First-principles data

Mo2SeTe3, 2D sheet, biaxial strain ε∥ = +1.5% by optB86b-vdW -> DOS within ~0.2 eV of EF 0.318 states/eV per atom
SrAu2 (space group P6/mmm), (0001) in-plane biaxial strain of -1.5% by PBE+D3(BJ) (remark: without LO-TO splitting) -> highest-frequency Γ mode without LO–TO splitting 141 cm⁻¹
HfTaCSi (space group R3m), cell parameters taken from HfMoCSi by GGA-PBEsol -> average nearest-neighbor distance 2.306 angstrom, average distance from the Ta site to its 3 nearest neighbors 2.176 angstrom
tetragonal PbTiO3 (space group P4mm) by GGA-PBE -> direction-averaged hole mass mh (harmonic mean) 0.485 m0
Cu2NiAg (space group F-43m) by r²SCAN -> volume 13 Å^3/atom
PbSnO3 (space group Amm2) by r²SCAN (remark: doubtful) -> direction-averaged hole mass mh (harmonic mean) 0.997 m0
B1 ScP by GGA-PBE -> volume 19 Å^3/atom; vs experiment: volume 18.74 Å³/atom (diffraction)
MnCO3 (space group R-3c), on the lattice of ZnCO3 by GGA-PBEsol -> average nearest-neighbor distance 1.450 angstrom, average distance from the Mn site to its 6 nearest neighbors 2.107 angstrom
NaNO3 (space group R32), shear strain of +6.75% between the [1-100] and [0001] directions by GGA-PBE -> total (electronic + ionic) dielectric constant 7; vs experiment: unstrained NaNO3 (R-3c): static permittivity 5.2 (293 K)
BiSbSeTe2 (space group R3m), [0001] axis strained uniaxially by -1.2% by PBE+D3(BJ) -> length of lattice vector a 4.257 angstrom, length of lattice vector c 29.04 angstrom, ρ 7.268 g/cc, average nearest-neighbor distance 3.017 angstrom, shortest Bi nearest-neighbour distance 3.045 angstrom, longest Bi bond length in the first coordination shell 3.063 angstrom
L10 FePd by GGA-PBEsol -> volume 13 Å^3/atom
TiNbS4 (space group R-3m) by GGA-PBEsol -> volume 16 Å^3/atom
SnMgTe2 (space group R-3m) by PET-OMat-S (machine-learned potential) -> minimum optical phonon frequency ω_min at the Γ point (imaginary modes negative) 55.17 cm⁻¹
VTaSi2 (space group Cmmm), cell parameters taken from HfTaSi2 by LDA (remark: doubtful) -> DOS within ~0.2 eV of EF 0.742 states/eV per atom
LaInV2O8 (space group I-4m2) by GGA-PBE -> E_f -2.4 eV per atom
TaNb5Mo6Al4 (space group C2) by GGA-PBE -> calculated band gap Eg 0.0 eV